First-principles data

When Mg2GeSnO6 (space group Cc) (+1% biaxial strain in the (100) plane) is calculated with AM05, the hole mass (harmonic mean over directions) is 5.091 m_e.
When tetragonal potassium tetrafluoroindate (space group I-4m2, No. 119) is calculated with PET-MAD-S 1.6+D3(BJ) (machine-learned potential), the volume is 16 Å³/atom.
When tetragonal Ti2Ru4RhAl3 (space group P4mm, No. 99) (-2.25% isotropic strain within the (110) plane) is calculated with DFT-PBEsol, the lattice constant a is 3.009 Å, the lattice constant c is 14.59 Å, the density is 8.604 g/cm³, the mean distance to the nearest neighbour is 2.528 Å, the shortest distance from Rh to its first shell of neighbours is 2.566 Å and the longest distance from Rh to its first shell of neighbours is 3.009 Å.
We ran HSE06@PBE on a nanosheet of lead(II) oxide and found that its computed band gap is 3.5 eV.
When trigonal ordered Ta0.375Nb0.625N (space group P3m1, No. 156) (+3% isotropic strain within the (0001) plane) is calculated with PET-OMat-S (machine-learned potential), the volume is 12 Å³/atom.
We ran PET-OMat-S (machine-learned potential) on Ta2VC3 (space group C2/m) (C2/m order) and found that its energy of formation is -0.6 eV/atom.
We ran GFN1-xTB (tight binding) on monoclinic ordered Si0.5Ge0.5 (space group Cm, No. 8) and found that its computed band gap is 0.3 eV. Measurements on Si0.5Ge0.5 (alloy, amorphous) find an optical gap of 1.43 eV (film, hydrogenated a-Si,Ge:H, about 50 at.% Ge, magnetron sputtered, Tauc plot).
We ran PBE+D3(BJ) on K3Rb3Bi2 (space group P-6m2) (remark: doubtful: it includes the strain energy of another functional's geometry) and found that its energy of formation is -0.4 eV/atom.
When rutile-type cobalt fluoride (under +4.5% shear between [100] and [001]) is calculated with DFT-PBEsol, the largest spin moment on one atom is 2.683 μB, the energy relative to the unstrained cell is 2.664 meV/atom and the shear stress is 1.676 GPa. Measurements on unstrained CoF2 (rutile, P42/mnm) find an ordered moment of 2.57 μB (powder, for Co, neutron diffraction).
When monoclinic zirconium dioxide (space group P21/c, No. 14) is calculated with HSE06@PBE, the computed band gap is 5.6 eV. Experimentally, it has a band gap of 5.5 eV.
We ran MACE-MPA-0 (machine-learned potential) on tetragonal YFe2B2 (space group I4/mmm, No. 139) (-1.5% isotropic strain within the (100) plane) and found that its volume is 12 Å³/atom.
We ran PET-MAD-S 1.6 (machine-learned potential) on hexagonal Ni4Bi3Sb (space group P-6m2, No. 187) (ε_[1-100] = -1.5%, uniaxial) and found that its volume is 19 Å³/atom.
We ran PET-OMat-S (machine-learned potential) on orthorhombic Nb3Pt2Al7 (space group Fmmm, No. 69) and found that its volume is 16 Å³/atom.
When rhombohedral NaLiBi2O6 (space group R32, No. 155) is calculated with GW (G0W0@PBE), the computed band gap is 1.2 eV.
When rhombohedral MgZr4O8 (space group R-3m, No. 166) (constrained to the MgTi4O8 lattice) is calculated with DFT-PBEsol, the computed band gap is 0.0 eV.
We ran revPBE on tetragonal TaZrCN (space group P4/mmm, No. 123) and found that its density of states within about 0.2 eV of the Fermi level is 0.316 states/eV per atom and its mean Fermi velocity is 9.030 10⁵ m/s.
When trigonal Co2AlPb2 (space group P-3m1, No. 164) is calculated with DFT-r2SCAN, the density of states within about 0.2 eV of the Fermi level is 0.788 states/eV per atom.
We ran DFT-r2SCAN on CoAl (space group R-3m) and found that its net moment is 0.5 μB/atom.
When rhombohedral BeMg3Hg3S7 (space group R3m, No. 160) (+1% isotropic strain within the (0001) plane) is calculated with DFT (LDA), the lattice constant a is 3.985 Å, the lattice constant c is 67.92 Å, the density is 4.843 g/cm³, the mean distance to the nearest neighbour is 2.381 Å, the shortest distance from S to its first shell of neighbours is 2.055 Å and the longest distance from S to its first shell of neighbours is 2.510 Å.
We ran DFT-HSE06 on 3C-SiC (space group F-43m) and found that its computed smallest direct gap is 5.776 eV. Experiment gives it a smallest direct gap of 5.8 eV (3C, X5v-X1c critical point transition, assigned with band calculation, reflectivity).
When NbTiSiGe (space group Pmmm) (at 10 GPa) is calculated with DFT-PBE, the density of states within about 0.2 eV of the Fermi level is 0.580 states/eV per atom and the mean Fermi velocity is 4.727 10⁵ m/s.
We ran DFT-PBE on trigonal NbMoCN (space group P3m1, No. 156) and found that its lowest optical phonon at the zone centre (negative if imaginary) is 209.6 cm⁻¹.
When inverse spinel magnesium gallate (space group Imma, No. 74) (-2.4% [010] uniaxial strain, lateral dimensions fixed) is calculated with GFN1-xTB (tight binding), the energy relative to the unstrained cell is 3.888 meV/atom and the uniaxial stress, positive in tension is -5.048 GPa.
We ran DFT-r2SCAN on tetragonal LaCo2B2 (space group I4/mmm, No. 139) and found that its volume is 13 Å³/atom.
We ran PET-OMat-S (machine-learned potential) on monoclinic GaY2BN4 (space group Cm, No. 8) and found that its lowest optical phonon at the zone centre (negative if imaginary) is 54.83 cm⁻¹.
We ran HSE06@PBE on orthorhombic ordered Ge0.25Si0.75O2 (space group Pmmm, No. 47) and found that its computed smallest direct gap is 5.979 eV.
When rhombohedral Ti4CrFe2Pt (space group R3m, No. 160) is calculated with SevenNet-0 (machine-learned potential), the lowest optical phonon at the zone centre (negative if imaginary) is 65.48 cm⁻¹.
When tetragonal Ca2TiSiO6 (space group P4/mmm, No. 123) (ε_[001] = -2.25%, uniaxial) is calculated with DFT-PBE, the lattice constant a is 5.287 Å, the lattice constant c is 3.727 Å, the density is 4.018 g/cm³, the mean distance to the nearest neighbour is 1.978 Å, the shortest distance from Si to its first shell of neighbours is 1.782 Å and the longest distance from Si to its first shell of neighbours is 1.863 Å.
We ran vdW-DF-cx on MgGeN2 (space group R3m) (+1.5% biaxial strain in the (0001) plane) and found that its energy relative to the unstrained cell is 4.894 meV/atom and its mean in-plane stress, positive in tension is 4.160 GPa.
When Ba3Zr2O7 (space group I4/mmm) is calculated with r²SCAN+rVV10, the energy of formation is -3.5 eV/atom.
When SnZnO2 (space group Cmc21) (at 1 GPa) is calculated with rev-vdW-DF2, the volume is 14 Å³/atom.
When β-pyrochlore CsOs2O6 is calculated with SevenNet-0 (machine-learned potential), the volume is 15 Å³/atom.